Computed values

compound & symmetry & case & functional & remark & calculated energy gap [eV] & experiment \\
\hline
(100) KPbF2Br surface & Cmcm & 8.9 Å film & HISS & - & 5.4 & - \\
(110) Zr5VRu4 surface & P4/mmm & 6.8 Å film & PBEsol & doubtful & 0.0 & - \\
Nb2CuCS2 & P3m1 & (11-20) surface, 8.3 Å film & r²SCAN & - & 0.0 & - \\
(100) InGa2As3 surface & C2 & 18.4 Å film & r²SCAN & - & 1.0 & - \\
(11-20) NaGeBiTe3 surface & P3m1 & 4.3 Å film & HSE06 & - & 1.9 & - \\
LaPtAlSi2 & I4mm & (100) surface, 6.5 Å film & r2SCAN+SOC & - & 0.0 & - \\
(110) La5PtZn4 surface & P4/mmm & 10.4 Å film & HSE03 & - & 0.0 & - \\
(010) NaHgSe surface & C2/m & 13.4 Å film & r²SCAN & - & 1.8 & - \\
(010) Ca6PdAu5 surface & Cmmm & 15.1 Å film & HISS & - & 0.0 & - \\
lanthanum diselenide & P21/c & - & r²SCAN & - & 0.5 & LaSe2 (P21/c): band gap = 1.06 eV (film, optical transmission) \\
PuSb2 & Cmce & (110) surface, 8.6 Å film & optPBE-vdW & - & 0.0 & - \\
(10-10) PtNi3 surface & R-3m & 4.5 Å film & r2SCAN+rVV10 & - & 0.0 & - \\
Sr2HfPbO6 & P21/c & - & vdW-DF-C09 & - & 2.5 & - \\
LaAgZn2 & Pnma & - & HISS & - & 0.0 & - \\
La2Sb & Pnma & (100) surface, 10.3 Å film & HSE06 & - & 0.0 & bulk La2Sb (I4/mmm): band gap = 0 eV (a metal, no gap) \\
(0001) La4Zn2In surface & R-3m & 8.4 Å film & r²SCAN & - & 0.0 & - \\
tellurium dioxide & Pmc21 & - & mTASK & - & 4.4 & TeO2 (α, P41212): optical gap = 3.75 eV \\
YTiIr2Al & I-4m2 & - & HSE06 & - & 0.0 & - \\
(11-20) ordered In0.25Ga0.75P0.25As0.75 surface & R3m & 4.0 Å film & AM05 & - & 1.8 & - \\
Rh2CoAl & Fm-3m & - & PBEsol+SOC & - & 0.0 & - \\
RuNi4Ag3 & P1 & - & HSE06 & - & 0.0 & - \\
(010) ordered InCl0.6I0.4 surface & C2/m & 7.2 Å film & HSE06 & doubtful: the cell's symmetry or starting geometry may have kept it from a lower structure & 1.9 & - \\
TaCrGe & - & thin film exposing the (10-10) face, about 12 Å thick (on the ordered crystal's own axes), with Nb for the outermost Ta & HISS & - & 0.0 & - \\
(11-20) Ir3Pt surface & R-3m & 8.2 Å film & HSE06 & - & 0.0 & - \\